DFT results

Ti2CN in P3m1; PBEsol+DMFT; largest persistent d-electron local moment in the paramagnet: 0.092 μ_B; maximum instantaneous local moment of a d shell: 1.503 μ_B
ScPd5Zn4 in P4/mmm, (110) surface, 6.7 Å film; HSE06; calculated energy band gap: 0.0 eV
Al2Cu2SeTe3 in No. 5, I(Te) (site 1 of 2), dopant: I, 8.33%; r²SCAN; length of lattice vector a: 13.12 Å; lattice parameter b: 5.942 Å; unit cell dimension c: 5.983 Å; mean dopant-site bond length (CN = 4): 2.811 Å; relative change in volume per atom: 1.304 %
Pd5Se in No. 2; MS-B86bl; volume: 15 Å³/atom
ScAgF4 in P21/c, (010) surface, 12.9 Å film; r²SCAN+D3(BJ) (remark: doubtful: it includes the strain energy of another functional's geometry); surface energy: 0.8 J/m²
Au2Hg2Y2Zn in No. 8; LDA; electronic density of states near the Fermi level (within about 0.4 eV): 0.541 states/eV per atom
As2Cd in No. 98, Ir(Cd), 1 in every 8 substituted; HSE06 (remark: doubtful: it includes the strain energy of another functional's geometry); energy of substitution: 2.2 eV
SrHOCl in P63mc, I substituting for Cl, 1 in 8; SevenNet-0+D3(BJ) (machine-learned potential); energy of substitution: 1.1 eV
BaPtZn in No. 194, Al(Zn), dopant: Al, 25%; r²SCAN; electronic density of states near the Fermi level (within about 0.4 eV): 0.505 states/eV per atom
BN2Zr4 in No. 11, neutral N(i), calculated in a cell of 28 atoms; r²SCAN+D3(BJ)-ATM+SOC; electronic density of states near the Fermi level (within about 0.4 eV): 0.354 states/eV per atom
Pd2SSeTe2 in No. 4, neutral S(Te) (site 1 of 2), calculated in a cell of 24 atoms; optB88-vdW; calculated ε(lowest unoccupied) − ε(highest occupied): 0.000 eV
wolframite-type MgMoO4 in No. 13, (001) facet, thickness t = 7.3 Å; TM; ionization energy: 7.2 eV
AlCo2Zr2 in No. 127, (100) facet, thickness t = 6.9 Å; r²SCAN; electronic density of states near the Fermi level (within about 0.2 eV): 0.749 states/eV per atom
MgSn9Y2 in No. 123, Hf(Y), 1 in every 4 substituted; LAK (remark: doubtful: it includes the strain energy of another functional's geometry); energy of substitution: 2.1 eV
In3Pd2 in No. 164, As(In) (6-fold site), 1 in every 18 substituted; HISS; electronic density of states near the Fermi level (within about 0.4 eV): 0.255 states/eV per atom
As2Na5Rb in No. 71, neutral V(As), calculated in a cell of 32 atoms; HSE06 (remark: doubtful); calculated widest band gap in the vicinity of the Fermi level: 0.338 eV; calculated ε(lowest unoccupied) − ε(highest occupied): 0.338 eV; total spin magnetic moment of the cell: 1 μ_B
Cu2La2O5 in No. 55; r²SCAN; length of lattice vector a: 5.435 Å; lattice parameter b: 10.50 Å; unit cell dimension c: 3.898 Å [observed: a = 5.549, b = 10.477, c = 3.88 Å (diffraction, on the paper's own axes)]
BiSbAsP in P1; MACE-MPA-0 (machine-learned potential); incompressibility: 35 GPa
BaNiCu2 in R-3m; BLYP; electronic density of states near the Fermi level (within about 0.2 eV): 0.572 states/eV per atom; average electron speed at the Fermi level: 4.534 10⁵ m/s
InPt9Ti2 in No. 123; r²SCAN; length of lattice vector a: 3.954 Å; unit cell dimension c: 11.88 Å; crystallographic density D_x: 17.59 g/cm^3; mean nearest-neighbor separation: 2.737 Å; average bond length from Ti to its 12 closest atoms: 2.768 Å
Ir2S3 in Pbcn; TPSSh; calculated energy band gap: 1.5 eV
Ge3Ni2Zr in No. 139, Si(Ge) (7-fold site), 1 in every 12 substituted; r²SCAN; energy of substitution: -0.3 eV
Ge3Ir4ScSr2 in No. 115, In(Ge) (4-fold site), 1 in every 12 substituted; SOGGA; electronic density of states near the Fermi level (within about 0.4 eV): 0.384 states/eV per atom
CaIPSr in No. 160; HSE06; calculated widest band gap in the vicinity of the Fermi level: 2.377 eV; calculated ε(lowest unoccupied) − ε(highest occupied): 2.377 eV